First-principles data

| Formula | Space group | System | experiment | Theory | Remark | Result |
|---|---|---|---|---|---|---|
| G-type lanthanum disilicate | - | - | - | r²SCAN with the gap of HSE06, with independent particles | - | highest principal long-wave refractive index 1.75; energy of the single oscillator that stands for its dispersion 12.1 eV |
| jadeite (NaAlSi₂O₆) | #15 | - | bulk modulus 134 GPa (single crystal, high-pressure single-crystal X-ray diffraction) | r2SCAN meta-GGA | - | bulk modulus 139 GPa |
| naumannite (silver(I) selenide) | - | (001) surface plane | - | r²SCAN+rVV10 | - | work function 5.31 eV |
| V4GaGeC2 | P-6m2 | - | - | r2SCAN meta-GGA | - | plasma energy in r2SCAN 3.66 eV; resistivity at 300 K of a square wire 8 nm wide in r2SCAN 25.5 μΩ cm; phonon-limited resistivity at 77 K by Ziman's formula in r2SCAN 1.85 μΩ cm; Drude lifetime of the electrons at 300 K in r2SCAN 17.3 fs; rise of the phonon-limited resistivity with temperature at 300 K 0.436 % per K; ratio of the highest to the lowest resistivity by direction in r2SCAN 3.40 |
| CaZnBi₂ | #129 | (201) surface plane | - | r2SCAN meta-GGA | perhaps lowered by a distortion | surface energy 0.42 J/m2 |
| Fe₃Co₄Ge₂ | #164 | - | - | r²SCAN, from the optical spectrum | - | plasma energy of the free electrons 5.67 eV |
| NbPt₆Ga | #123 | - | - | r2SCAN meta-GGA | - | density 18.04 g/cm³; energy above competing phases 4 meV/atom; cohesive energy 6.00 eV/atom; states at Fermi level 0.21 per eV per atom |
| D022 TaNi3 | I4/mmm | - | - | anisotropic Eliashberg theory in r²SCAN | - | superconducting temperature by anisotropic Eliashberg theory in r2SCAN 0.0 K |
| LiBC (lithium borocarbide) | #194 | - | - | PBEsol, on the structure from HSE06 | - | electronic permittivity in PBEsol 11.89 |
| BiSc(BO3)2 | R-3 | - | - | AMSET without the carriers' screening of phonons (r²SCAN's bands fitted to HSE06's, with spin-orbit coupling) | - | mobility of electrons at 300 K by AMSET 6 cm²/(V s); peak power factor with electrons at 300 K by AMSET 3.0 μW/(cm K²); Seebeck coefficient with 10¹⁹ electrons per cm³ at 300 K by AMSET -394 μV/K; peak figure of merit with electrons at 300 K for an assumed lattice 0.09; mobility of electrons at 300 K by AMSET along the second-best axis 6 cm²/(V s); rate at which polar phonons scatter electrons in the pure crystal at 300 K 151.9 per ps |
| SmCoSi | #129 | - | - | r2SCAN meta-GGA | - | formation energy -0.69 eV/atom |
| Fe₂TiIn | #225 | - | - | revTPSS | - | net magnetic moment 0.22 μB/atom |
| MgZr₅Ru₆ | #164 | (202̄1) surface plane | - | r2SCAN meta-GGA | - | surface energy 2.51 J/m2 |
| MnF₃ (manganese trifluoride) | #15 | - | - | Boltzmann equation in r²SCAN+U | - | share of the lattice thermal conductivity that is tunnelling between modes at 300 K by the Boltzmann equation in r2SCAN+U 8.88 %; mean width of the phonons, as a share of their frequency, in r2SCAN+U at 300 K 3.1 % |
| Sc₃InS₆ | #146 | - | - | r²SCAN's bands fitted to HSE06's (with spin-orbit coupling) | - | band gap of the bands used, in HSE06 with spin-orbit coupling 2.37 eV |
| K₄ZnBi₂ | #20 | - | - | r²SCAN+rVV10 | - | formation energy -0.47 eV/atom |
| MgBe₂Se₃ | #36 | (110) surface plane | - | r2SCAN meta-GGA | - | surface energy 0.45 J/m2 |
| chalcopyrite copper gallium telluride | - | wavelength: 589 | refractive index 2.83 (at 2480 nm) | HSE06 with independent particles, at long wavelengths | - | long-wave refractive index by independent particles on HSE06's bands 3.01; long-wave birefringence by independent particles on HSE06's bands 0.011 |
| LaCoGeN | #129 | - | - | r2SCAN meta-GGA | - | formation energy -0.86 eV/atom |
| Ca₄Al₂Si₂O₁₁ | #5 | - | - | r2SCAN meta-GGA | - | lattice thermal conductivity in its best direction at 300 K by the Boltzmann equation in r2SCAN 3.83 W/(m K); rise in the lattice thermal conductivity in r2SCAN at 300 K with one isotope of each element 0.25 % |
| BiSnO2Br | I4mm | - | - | ensemble Monte Carlo (on r²SCAN's valleys corrected by HSE06) | - | mean velocity of electrons over their first 50 nm at 100 kV/cm 1.13 10⁷ cm/s; drift velocity of electrons at 100 kV/cm 1.21 10⁷ cm/s |
| Sc2TiO5 | Cmcm | - | - | r²SCANh | - | net magnetic moment 0.00 μB/atom |
| Ni₃Cu₄ | #139 | - | - | r2SCAN meta-GGA | - | formation energy 0.03 eV/atom |
| Ba₄Nb₂O₉ | #174 | - | - | r2SCAN meta-GGA | - | density 5.61 g/cm³; cohesive energy 6.24 eV/atom |